Simulation summary

1. TbVO4 (space group I41/amd): HSE06+D3 C33 343 GPa, C44 50.5 GPa, C66 16.1 GPa [lab value: C66 13.1 GPa]
2. ClNa₃O₄W (space group P4/nmm, #129): r2SCANh volume 16.4 Å3/atom [lab value: volume 16.83 Å³/atom (293 K, diffraction)]
3. columbite Nb₂NiO₆: HSEsol volume 10.8 Å3/atom [lab value: volume 11.09 Å³/atom (diffraction)]
4. BaEu2ZnO5 (space group Pnma): RPBE formation enthalpy -2.28 eV/atom
5. Ba₂Cu₃NaS₅ (space group C2/m, #12), single point on the r2SCAN geometry: B3LYP computed band gap 1.92 eV
6. B₆ClK₃O₁₀ (space group R3m, #160), single point on the r2SCAN geometry: r2SCAN with spin-orbit coupling computed band gap 6.09 eV
7. NaInO2 (space group R-3m), on the r2SCAN structure: evGW0 computed direct band gap 4.51 eV [lab value: band gap 3.9 eV (rhombohedral delafossite, powder, diffuse reflectance spectroscopy)]
8. AlB2-type TaB2 (space group P6/mmm): RPBE C33 424 GPa, C44 198 GPa, C66 218 GPa
9. Li2MoO4 (space group R-3): r2SCAN (remark: of the electrons alone, at long wavelengths) birefringence δ 0.00329
10. paraelectric SbSI (space group Pnma): r2SCANh (remark: of the electrons alone, at long wavelengths) refractive index (RI) 2.79, birefringence δ 0.993 [lab value: SbSI (phase not stated): refractive index 3.8 (single crystal, greatest principal value, typical value)]
11. K2Au2SnS4 (space group P-1): r2SCAN+D3 formation enthalpy -0.80 eV/atom
12. Be₂C (space group Fm3̄m, #225): BEEF-vdW C33 585 GPa, C44 214 GPa, C66 214 GPa